Calculated properties

[DFT (PBEsol)] rhombohedral Y2In2AlN5 in R-3m: static ε_r = 37.2
[hybrid DFT (HSE06)] orthorhombic Sc6AlN7 in Immm, biaxial ε_∥ = +1.6%, (001) plane (remark: without LO-TO splitting): highest optical phonon frequency at Γ = 717 cm⁻¹
[DFT (PBEsol)] trigonal SrLaAg2Ga2 in P-3m1: c33 = 43.54 GPa, c44 = 15.84 GPa, Poisson's ratio (Hill) = 0.330, longitudinal sound speed in the polycrystalline material = 3.276 km/s, speed of sound (shear waves, polycrystal) = 1.652 km/s, θ_D from elastic constants = 191.1 K
[r2SCAN+rVV10] tetragonal ZrNi2Si2 in I4/mmm: V/N = 13.5 Å^3/atom [expt.: volume 13.61 Å³/atom (diffraction)]